First-principles data

When PbZnSe2 (space group C2/m) is calculated with DFT (r2SCAN), the harmonic mean of the directional hole effective masses is 0.547 m_e.

When hexagonal Hf4GaC2Te (space group #187) is calculated with PET-OMat-S (machine-learned potential), the B0 is 135 GPa.

When rhombohedral HfWS3Se (space group #160) is calculated with r2SCAN+D3(BJ), the DOS near EF (about ±0.2 eV) is 0.238 states/eV per atom.

We ran DFT (LDA) on triclinic C6H4INO2 (space group #2) (external pressure of 1.5 GPa) and found that its harmonic mean of the directional hole effective masses is 1.481 m_e.

We ran DFT (r2SCAN) on chalcopyrite AgGaS2 (space group I-42d) (+0.8% biaxial strain in the (110) plane) and found that its average electron effective mass is 0.18 m_e.

We ran BEEF-vdW on tetragonal CoPt5 (space group #123) and found that its DOS near EF (about ±0.2 eV) is 1.445 states/eV per atom, its spin polarisation near the Fermi level is -24.23 % and its largest atomic spin magnetic moment is 2.040 μ_B.

When monoclinic SiMnSe4 (space group #12) ((100)-plane biaxial strain: +1%) is calculated with rVV10, the atomic volume is 21.7 Å^3/atom.

We ran hybrid DFT (HSE06) on monoclinic FeNb2TeS5 (space group #8) and found that its calculated Eg is 0.00 eV.

We ran evGW0@r2SCAN on orthorhombic TeOI2 (space group #59) and found that its calculated lowest direct bandgap is 2.395 eV.

We ran AK13 on orthorhombic ScHOSe (space group #36) (remark: doubtful) and found that its average electron effective mass is 2.17 m_e.

We ran PET-OMAD-S (machine-learned potential) on Rb2K2AuBr2Cl (space group P2/m) and found that its formation energy per atom is -1.41 eV per atom.

When TaNb3As4 (space group Cm) is calculated with MACE-MPA-0 (machine-learned potential) (remark: without LO-TO splitting), the top zone-centre optical mode is 247 1/cm.

We ran DFT (r2SCAN) on orthorhombic Al2OTe2 (space group #44) and found that its atomic volume is 28.8 Å^3/atom.

When orthorhombic Sc2PbSb (space group #63) is calculated with DFT (r2SCAN), the crystal density is 6.854 g cm⁻³, the average nearest-neighbor distance ⟨dNN⟩ is 2.902 Å, the cell parameter a is 4.242 Å, the lattice constant b is 22.88 Å, the unit-cell parameter c is 4.183 Å and the Pb-site bond length averaged over the 9 nearest neighbours is 3.124 Å.

We ran MACE-MPA-0 (machine-learned potential) on tetragonal HfCr4Al3 (space group #123) and found that its formation energy per atom is 0.04 eV per atom.

We ran PET-OMat-S (machine-learned potential) on CaPb2Te3 (space group Immm) (remark: without LO-TO splitting) and found that its top zone-centre optical mode is 155 1/cm.

When hexagonal HfPd6Ge6 (space group #191) is calculated with DFT (PBEsol) (remark: without LO-TO splitting), the top zone-centre optical mode is 296 1/cm.

We ran PBEsol0 on S (space group C2/c) (at 2 GPa) and found that its calculated Eg is 3.69 eV. Experiment gives S (orthorhombic, Fddd) at ambient pressure a band gap of 2.6 eV.

When LaFeO3 (space group R-3c) (spins 90° spiral) is calculated with DFT (PBEsol), the average nearest-neighbor distance ⟨dNN⟩ is 2.035 Å.

We ran DFT (PBEsol) on trigonal PbHf5C3Ge3 (space group #156) and found that its atomic volume is 19.7 Å^3/atom.

We ran hybrid DFT (HSE06) on orthorhombic Zn2InSb2 (space group #42) and found that its calculated Eg is 0.00 eV.

We ran DFT (LDA) on Cu2InAlO4 (space group P2/m) and found that its calculated lowest direct bandgap is 1.156 eV.

We ran r2SCAN+D3(BJ) on rhombohedral C12H12CrO6 (space group #146) (external pressure of 1 GPa) and found that its cell parameter a is 12.09 Å, its unit-cell parameter c is 6.654 Å, its crystal density is 1.799 g cm⁻³, its average nearest-neighbor distance ⟨dNN⟩ is 1.136 Å, its shortest H–X distance (X in the first shell) is 0.987 Å and its largest H–ligand distance in the first coordination shell is 1.092 Å. In the lab, C12H12CrO6 (R3) at ambient pressure shows a = 12.698, c = 6.858 Å (293 K, diffraction).

We ran DFT (PBEsol) on cubic Cs2KSbF6 (space group #225) and found that its calculated lowest direct bandgap is 4.181 eV.

When rhombohedral Cd2Zn3STe4 (space group #160) is calculated with optPBE-vdW (remark: doubtful: it includes the strain energy of another functional's geometry), the formation energy per atom is -0.46 eV per atom.

When rhombohedral arsenic trichloride (space group #148) (external pressure of 6 GPa) is calculated with rev-vdW-DF2, the calculated lowest direct bandgap is 2.881 eV.

We ran DFT (LDA) on rhombohedral Sc2FeCo3 (space group #166) and found that its magnetic moment per atom is 0.34 μB per atom.

When monoclinic Ca2Lu3ScO8 (space group #8) is calculated with MACE-MPA-0 (machine-learned potential), the lowest zone-centre optic mode frequency (negative when imaginary) is 35.79 1/cm.

When Sr4Pd8Bi3Sb (space group Fmm2) (+3% biaxial strain in the (010) plane) is calculated with hybrid DFT (HSE06), the DOS near EF (about ±0.4 eV) is 0.303 states/eV per atom, the strain energy per atom is 12.87 meV atom⁻¹ and the average in-plane stress (tensile positive) is 2.683 GPa.

When hexagonal CaPt6B2 (space group #191) (external pressure of 1.5 GPa) is calculated with rMS-RPBEl, the DOS near EF (about ±0.2 eV) is 0.296 states/eV per atom.

We ran DFT (PBEsol) on orthorhombic ScFeC2 (space group #38) and found that its atomic volume is 10.3 Å^3/atom.

We ran DFT (PBEsol) on tetragonal BaPbIrGe2 (space group #107) and found that its formation energy per atom is -0.44 eV per atom.